| Formula | Space group | System | lab value | Functional | Remark | Result |
|---|---|---|---|---|---|---|
| Rb2LiAuH6 | I4/mmm | - | - | LDA | - | theoretical lowest direct bandgap 2.439 eV |
| Co2Pd3Ni2 | R3m | - | - | EAM (force field) | - | bulk modulus B 169 GPa |
| TiS2 | - | sheet, +3% biaxial strain in its plane | - | r2SCAN | - | elastic strain energy 17.44 meV per atom; average in-plane stress (tensile positive) 2.775 N/m |
| HfSiC₂ | R3m | +2.25% strain applied along the [0001] axis | - | r2SCAN | - | strong-absorption edge at α = 10 × 10⁴ cm⁻¹ 2.006 eV; optical reflectance for 589 nm light 35.49 %; index of refraction n for 589 nm light 3.844; extinction coefficient κ (λ = 589 nm) 0.609; index of refraction n for 193 nm light 2.676; extinction coefficient κ (λ = 193 nm) 2.067 |
| Au₂CuSn | P4/mmm | - | - | PBEsol | - | electronic DOS in a window of about ±0.2 eV centered on the Fermi energy 0.314 states/eV per atom; ⟨v_F⟩ 10.12 10⁵ m/s; Hill shear modulus 18.31 GPa; Young's modulus (Voigt–Reuss–Hill average) 52.46 GPa; C11 159.9 GPa; C12 110.3 GPa |
| NbMo3S7Se | P3m1 | - | - | LDA | doubtful: it includes the strain energy of another functional's geometry | formation enthalpy -1.06 eV per atom |
| C₆H₅FN₂ | P1̄ | at p = 3 GPa | - | r2SCAN+D3(BJ) | - | theoretical VBM–CBM gap 3.57 eV |
| GeNS₃ | R3̄ | keeping the SnNS₃ lattice | - | rev-vdW-DF2 | doubtful | electronic DOS in a window of about ±0.2 eV centered on the Fermi energy 0.269 states/eV per atom |
| VSn | P6/mmm | - | - | TM | - | theoretical VBM–CBM gap 0.00 eV |
| B2 LuZn | - | biaxially strained by -2.4% in the (001) plane | unstrained LuZn (Pm-3m): volume = 21.27 Å³/atom (diffraction) | CHGNet 0.3.0 (machine-learned potential) | - | atomic volume 21.2 Å³ per atom |
| InB₃N₄ | Cm | - | - | HSE06 | - | CBM effective mass 0.41 m_0 |
| Y₉ZnGa₂ | Cmmm | - | - | PBEsol | - | formation enthalpy -0.26 eV per atom |
| Pb₆CdS₇ | I4/mmm | biaxially strained by -1% in the (001) plane | - | r2SCAN | - | lattice constant a 4.159 angstrom; unit cell dimension c 41.40 angstrom; density 7.327 g/cm^3; nearest-neighbor distance averaged over all atoms 2.796 angstrom; shortest Cd–neighbor distance in the first coordination shell 2.626 angstrom; largest Cd–ligand distance in the first coordination shell 2.941 angstrom |
| La₂Ag₃Ni | Pmm2 | - | - | HSE06 | - | theoretical VBM–CBM gap 0.00 eV |
| Pb₂SnHgTe₄ | P2/m | - | - | MACE-MPA-0 (machine-learned potential) | without LO-TO splitting | maximum zone-center phonon frequency (no LO-TO splitting) 101 cm-1 |
| TaNbBi₂P₂ | Pm | - | - | SevenNet-l3i5 (machine-learned potential) | doubtful: it relaxed to a cell whose proportions differ from the given one's by over 8% | lowest optical phonon frequency at Γ (imaginary shown as negative) 27.80 cm-1 |
| C₅BCl₂MnO₅ | Fdd2 | at p = 2 GPa | - | r2SCAN+D3(BJ) | doubtful | hole effective mass (harmonic mean over directions) 7.070 m_0 |
| GaAl₂Sb₃ | P3m1 | - | - | HSE06 | - | formation enthalpy -0.26 eV per atom |
| Al3BN4 | Imm2 | - | - | SCAN | - | theoretical VBM–CBM gap 3.38 eV |
| TaVAl₆ | Amm2 | - | - | PBEsol | - | formation enthalpy -0.30 eV per atom |
| TiV₃Mo₈ | P4̄m2 | - | - | PET-OMat-S (machine-learned potential) | - | atomic volume 16.4 Å³ per atom |
| rokühnite (H₄FeO₂Cl₂) | - | - | - | r2SCAN+rVV10 | - | largest atomic spin magnetic moment 3.630 Bohr magnetons |
| KCu2PSe4 | I222 | - | - | HSE06 | - | theoretical VBM–CBM gap 1.70 eV |
| FeSi₂ | P4/mmm | - | formation enthalpy = -77.8 kJ/mol, or -0.269 eV/atom (tetragonal) | MACE-MPA-0 (machine-learned potential) | - | formation enthalpy -0.39 eV per atom |
| Sr₆Pt₂Au | P3̄1m | biaxially strained by +1.2% in the (0001) plane | - | PBEsol | - | atomic volume 37.9 Å³ per atom |
| Al₃Sb₂As | Cmcm | ε = +2.4% along [001], all other strain components zero | - | PET-MAD-S 1.6 (machine-learned potential) | - | elastic strain energy 3.821 meV per atom; uniaxial stress (+ tensile, − compressive) 2.327 GPa |
| Cu3PSe4 | I-42m | - | Cu3PSe4 (Pmn21): volume = 20.45 Å³/atom (diffraction) | vdW-DF3-opt1 | - | atomic volume 20.3 Å³ per atom |
| Cu₂In₂SiGeSe₈ | C2 | - | - | PBEsol | - | atomic volume 24.7 Å³ per atom |
| Ni₂CuSb | P4/mmm | - | - | PBEsol | - | bulk modulus B 169 GPa |
| Fe₂IrZn | Cmmm | parallel spins | - | PBEsol | - | atomic volume 12.4 Å³ per atom |
| RhBiSe | P2₁3 | at p = 3 GPa | - | PBEsol | - | atomic volume 20.2 Å³ per atom |
| TaCoIr | Pmm2 | - | - | r2SCAN | - | density 17.08 g/cm^3; nearest-neighbor distance averaged over all atoms 2.626 angstrom; lattice constant a 3.738 angstrom; unit-cell parameter b 3.824 angstrom; unit cell dimension c 11.76 angstrom |